Computed values

According to PBE+U, EuZnGa3 (space group Pm-3m, no. 221) has a largest atomic spin magnetic moment of 6.710 μB.

According to r2SCAN meta-GGA, Ba3MnO5 (space group I4/mcm) has a largest atomic spin magnetic moment of 2.650 μB.

At the PBE+U level, iron(II) oxide (space group P4_2/mmc, no. 131) (remark: not the ground state) shows a largest atomic spin magnetic moment of 3.771 μB. In the lab, FeO (Fm-3m) shows an ordered moment of 4.03 μB (for Fe, for the composition Fe₀.₉₉O, at 8 K, by neutron diffraction, on a powder).

According to HSEsol, a sheet of VAsCl has a largest atomic spin magnetic moment of 1.293 μB.

According to DFT (PBE), zinc manganite (space group Imma, no. 74) has a largest atomic spin magnetic moment of 4.072 μB.

According to DFT (PBEsol), Ce2YScO6 (space group P3m1) (at 6 GPa) has a largest atomic spin magnetic moment of 0.875 μB.

According to r2SCAN meta-GGA, Rb2VW3O12 (space group Cm) has a largest atomic spin magnetic moment of 0.930 μB.

According to PBE+U, Sr6Gd2W3O18 (space group R-3m) has a largest atomic spin magnetic moment of 6.830 μB.

According to DFT (PBE), Hf2Zr7Co2As4 (space group P4/mbm, no. 127) has a largest atomic spin magnetic moment of 0.000 μB.

According to PBE+U, LaBiFe2O6 (space group P4/mmm, no. 123) has a largest atomic spin magnetic moment of 4.226 μB.

At the rev-vdW-DF2 level, HfZr2VS8 (space group P3m1) shows a largest atomic spin magnetic moment of 1.149 μB.

At the HSE06 hybrid DFT level, trirutile Cr2TeO6 (remark: not the ground state) shows a largest atomic spin magnetic moment of 2.895 μB. When it is measured, the ordered moment is 2.5 μB (tetragonal, for Cr, neutron diffraction).

According to DFT (PBE), Nb7Co6B2C6 (space group P6/m, no. 175) has a largest atomic spin magnetic moment of 0.340 μB.

At the r2SCAN meta-GGA level, RbMnGaF6 (space group Imma, no. 74) shows a largest atomic spin magnetic moment of 4.620 μB.

According to HSE06 hybrid DFT, chromium(III) selenide (space group R-3, no. 148) has a largest atomic spin magnetic moment of 2.779 μB. Measurements on Cr2Se3 (R-3) find an ordered moment of 2.6 μB (for Cr, 6.5 K, quoted from the magnetic structure study of Adachi et al.).

According to DFT-LDA, a sheet of CoTiO2Br2 (-1% in-plane uniaxial strain perpendicular to the shortest lattice vector) has a largest atomic spin magnetic moment of 2.386 μB.